Computed values

As measured, SnPd3 (Pm-3m) has a volume of 15.71 Å³/atom (diffraction). With DFT-LDA, we obtain for SnPd3 (Fm-3m, cubic) a volume of 15.4 Å³/atom. With PET-OMat-S (machine-learned potential), we obtain for Pb4S3 (R-3m, rhombohedral) a volume of 28.2 Å³/atom. Calculations on GaCdSbS (R3m, rhombohedral) ((11-20) in-plane biaxial strain of +1.5%) with r2SCAN meta-GGA yield a volume of 27.7 Å³/atom. Calculations on Cu4Al3 (I4/mmm, tetragonal) ([001] axis strained uniaxially by -0.5%) with DFT (PBEsol) yield a volume of 12.7 Å³/atom. With r2SCAN meta-GGA, we obtain for TaZrK2N6 (P4/mmm, tetragonal) (P4/mmm-type order, 33% pairs of dissimilar atoms) a volume of 14.9 Å³/atom. In the lab, unstrained SnK2Cl6 (Fm-3m) shows a volume of 27.64 Å³/atom (diffraction). Calculations on cubic SnK2Cl6 ((001) in-plane biaxial strain of -1%) with r2SCAN meta-GGA yield a volume of 27.5 Å³/atom. Calculations on Ne (Fm-3m, cubic) (pressurized to 4.5 GPa) with HSE06+D3 (remark: doubtful: two programs disagree under rVV10) yield a volume of 13.2 Å³/atom. With HSE06 hybrid DFT, we obtain for AuRb2K3O2Te (P-4m2, tetragonal) a volume of 31.9 Å³/atom. Calculations on CuAg2Co (P4/mmm, tetragonal) with DFT-LDA yield a volume of 13.3 Å³/atom. With r2SCAN meta-GGA, we obtain for V6PdPt (Pm-3) a volume of 13.7 Å³/atom. Calculations on Zr6SiP2 (P-62m, hexagonal) with DFT (PBEsol) yield a volume of 18.5 Å³/atom. Calculations on Al2NP (R3m, rhombohedral) (pressurized to 2 GPa) with WC yield a volume of 14.7 Å³/atom. Calculations on ordered BaSn0.75Ge2.25 (Cm, monoclinic) ([001] axis strained uniaxially by +0.8%) with r2SCAN meta-GGA yield a volume of 26.8 Å³/atom. Calculations on Na3TeF (Pm-3m) with DFT-LDA yield a volume of 19.1 Å³/atom. Calculations on Hf2OsAl3 (P63/mmc) with DFT (PBEsol) yield a volume of 16.5 Å³/atom. With DFT (PBEsol), we obtain for Y2SeO6 (I-42m, tetragonal) ((110) in-plane biaxial strain of -3%) a volume of 12.8 Å³/atom.